Within optB88-vdW, Al3CuAg2 (space group P4/mmm, No. 123) is found to have a volume of 16 Å³/atom.

WHfZr2N4 (space group C2/m, No. 12) was studied in DFT-r2SCAN, where its volume equals 11 Å³/atom.

Experimentally, Ag2Sr (Imma) has a volume of 25.57 Å³/atom (diffraction). Ag2Sr (space group P6/mmm, No. 191) was studied in DFT-HSE06, where its volume equals 28 Å³/atom.

Pb7S5Se2 (space group R-3m, No. 166) was studied in DFT-PBEsol, where its volume equals 26 Å³/atom.

Measurements on unstrained Zn2Mg (P63/mmc) find a volume of 16.23 Å³/atom (diffraction). Within PET-OMAD-S (machine-learned potential), Zn2Mg (space group C2/c, No. 15) ((001) plane strained biaxially by +1%) is found to have a volume of 16 Å³/atom.

Within DFT-r2SCAN, Zr6MnSn2 (space group P-62m) (at 4 GPa) is found to have a volume of 21 Å³/atom.

monoclinic Cu2SiS3 (space group Cc) (at 10 GPa) was studied in r²SCAN0, where its volume equals 16 Å³/atom.

CuCaO2 (space group Cmmm, No. 65) ((010) plane strained biaxially by +1.5%) was studied in DFT-r2SCAN, where its volume equals 12 Å³/atom.

Measurements on C7H10O5 (P1) find a volume of 8.71 Å³/atom (100 K, diffraction). Within r²SCAN+rVV10, C7H10O5 (space group P1, No. 1) (remark: doubtful) is found to have a volume of 8 Å³/atom.

As measured, C9H5N (P-1) at ambient pressure has a volume of 11.57 Å³/atom (173 K, diffraction). Within r²SCAN+D3(BJ), C9H5N (space group P-1, No. 2) (at a pressure of 3 GPa) is found to have a volume of 9 Å³/atom.

Pt4Rh3Mo (space group I4/mmm, No. 139) was studied in DFT-PBEsol, where its volume equals 14 Å³/atom.

Within DFT-PBEsol, Pb3CaGe2O8 (space group C2, No. 5) (uniaxial [010] strain of -1%) is found to have a volume of 15 Å³/atom.